DFT-r2SCAN run on ilmenite-type ZnGeO3 finished: lattice parameter a = 4.976 Å, cell length c = 13.87 Å [lab value: a = 4.957, c = 13.86 Å (ilmenite type, high-pressure phase)]
DFT-r2SCAN run on YScInN3 (C2), titanium atom occupying an indium lattice site (Ti_In) (site 1 of 2), 1 in 6 finished: lattice parameter a = 5.709 Å, b = 9.960 Å, cell length c = 5.685 Å, average of the 6 shortest interatomic distances from the doping site = 2.235 Å, change in average atomic volume = -1.425 %
DFT-r2SCAN run on Mo5B2P (Fmmm), As substituting for P, 1 in 4 finished: lattice parameter a = 8.466 Å, b = 8.473 Å, cell length c = 11.13 Å, average of the 10 shortest interatomic distances from the doping site = 2.632 Å, change in average atomic volume = 0.935 %
DFT-r2SCAN run on AlB2-type HfB2 (P6/mmm) finished: lattice parameter a = 3.133 Å, cell length c = 3.479 Å [lab value: a = 3.142, c = 3.476 Å]
DFT-r2SCAN run on Mg2Cd2S3Te (R3m) finished: lattice parameter a = 4.214 Å, cell length c = 41.44 Å
DFT-PBEsol run on WCo3 (I4/mmm), copper atom occupying a cobalt lattice site (Cu_Co) (site 3 of 3), 1 in 24 finished: lattice parameter a = 3.566 Å, cell length c = 14.16 Å, average of the 12 shortest interatomic distances from the doping site = 2.536 Å, change in average atomic volume = 0.413 %
DFT-r2SCAN run on TiWMoAl9 (Fmm2) finished: lattice parameter a = 5.360 Å, b = 8.355 Å, cell length c = 16.11 Å
DFT-r2SCAN run on CaLa2CoBi (P2/m) finished: lattice parameter a = 5.103 Å, b = 5.100 Å, cell length c = 5.603 Å
DFT-r2SCAN run on Au2Cu2Sn3Bi (P3m1) finished: lattice parameter a = 4.324 Å, cell length c = 10.61 Å, crystallographic density Dx = 10.50 g/cc, average nearest-neighbor distance = 2.690 Å, shortest interatomic distance = 2.598 Å
DFT-r2SCAN run on Na2Cu2CrTe4 (C2/m) finished: lattice parameter a = 15.32 Å, b = 4.016 Å, cell length c = 7.828 Å, crystallographic density Dx = 5.517 g/cc, average nearest-neighbor distance = 2.767 Å, conventional-cell β = 113.2 deg
DFT-r2SCAN run on Hf4Ni3Au (Pm) finished: lattice parameter a = 5.359 Å, b = 4.108 Å, cell length c = 6.634 Å, crystallographic density Dx = 13.24 g/cc, average nearest-neighbor distance = 2.657 Å, Au–neighbour distance averaged over the 9 closest atoms = 2.770 Å
DFT-r2SCAN run on BaSn2O3 (Pca2_1) finished: lattice parameter a = 9.653 Å, b = 8.748 Å, cell length c = 5.798 Å
DFT-r2SCAN run on Hf2ZrTaSi2 (Fmm2) finished: lattice parameter a = 5.181 Å, b = 9.045 Å, cell length c = 9.207 Å, crystallographic density Dx = 10.55 g/cc, average nearest-neighbor distance = 2.694 Å, shortest interatomic distance = 2.591 Å
DFT-r2SCAN run on TiFe4Au (F-43m) (remark: doubtful) finished: lattice parameter a = 6.854 Å
r²SCAN+rVV10 run on SnPt4S10 (P-1), Fe substituting for Pt (site 2 of 2), 1 in 8 finished: lattice parameter a = 3.553 Å, b = 8.248 Å, cell length c = 10.79 Å, average of the 6 shortest interatomic distances from the doping site = 2.328 Å, change in average atomic volume = -0.697 %
DFT-r2SCAN run on Zr2WSi2 (P4/mbm) finished: lattice parameter a = 6.698 Å, cell length c = 3.795 Å
DFT-r2SCAN run on Ru3NiAl4 (I4/mmm) finished: lattice parameter a = 4.174 Å, cell length c = 11.85 Å
DFT-r2SCAN run on Mg3Cd2ZnTe6 (P-4m2), antimony atom occupying a tellurium lattice site (Sb_Te) (site 2 of 3), 1 in 24 finished: lattice parameter a = 4.541 Å, cell length c = 19.45 Å, average of the 4 shortest interatomic distances from the doping site = 2.807 Å, change in average atomic volume = 0.047 %
DFT-r2SCAN run on In2Al3PAs4 (I-4m2), germanium atom occupying an arsenic lattice site (Ge_As) (site 1 of 2), 1 in 12 finished: lattice parameter a = 4.085 Å, cell length c = 29.35 Å, average of the 4 shortest interatomic distances from the doping site = 2.535 Å, change in average atomic volume = 0.294 %
DFT-r2SCAN run on TiNi5Si (P4/mmm), iron atom occupying a nickel lattice site (Fe_Ni) (12-fold site), 1 in 20 finished: lattice parameter a = 3.597 Å, cell length c = 6.325 Å, average of the 12 shortest interatomic distances from the doping site = 2.529 Å, change in average atomic volume = -0.141 %
DFT-r2SCAN run on Al3B3P4As2 (Cm), indium atom occupying an aluminum lattice site (In_Al) (site 1 of 3), 1 in 6 finished: lattice parameter a = 19.14 Å, b = 3.597 Å, cell length c = 6.269 Å, average of the 4 shortest interatomic distances from the doping site = 2.473 Å, change in average atomic volume = 1.965 %
DFT-r2SCAN run on D0c Pt3Al finished: lattice parameter a = 5.472 Å, cell length c = 7.883 Å
DFT-r2SCAN run on WPd3 (I4/mmm), lithium atom occupying a palladium lattice site (Li_Pd) (site 2 of 2), 16.7% Li finished: lattice parameter a = 3.793 Å, cell length c = 8.135 Å, average of the 12 shortest interatomic distances from the doping site = 2.746 Å, change in average atomic volume = -1.359 %
DFT-r2SCAN run on HfZrMoZn (P4mm), vanadium atom occupying a zirconium lattice site, 1 in 8 finished: lattice parameter a = 3.372 Å, cell length c = 6.377 Å, average of the 14 shortest interatomic distances from the doping site = 3.001 Å, change in average atomic volume = -1.552 %